Computed values

HSE06 hybrid DFT predicts that alpha-cristobalite germanium(IV) oxide has a calculated smallest direct gap of 5.551 eV. Experiment gives GeO2 (rutile, P42/mnm) a band gap of 4.68 eV (10 K, optical absorption).
r²SCAN+rVV10 gives PdAgN$_{2}$ (P6$_{3}$/mmc, No. 194) a volume of 12.4 Å³ per atom.
TM gives AuIn$_{2}$ (I4/mcm, No. 140) a density of states within about 0.2 eV of the Fermi level of 0.367 states/eV per atom.
DFT (PBEsol) gives yavapaiite-type BaGeP$_{2}$O$_{8}$ (C2/m, No. 12) a volume of 13.0 Å³ per atom. As measured, it has a volume of 12.95 Å³/atom (293 K, diffraction).
PET-OMat-S (machine-learned potential) gives BaSnS$_{3}$ (R$\bar{3}$c, No. 167) a formation energy of -1.01 eV per atom.
DFT (PBEsol) predicts that NbWMo4 (P-1) has a volume of 15.7 Å³ per atom.
PET-OMat-S (machine-learned potential) gives TaRuCoCu (F$\bar{4}$3m, No. 216) a lowest optical phonon at the zone centre (negative if imaginary) of 150.2 cm⁻¹.
DFT-LDA predicts that CdHgMg$_{4}$S$_{6}$ (P3m1, No. 156) has a formation energy of -1.16 eV per atom.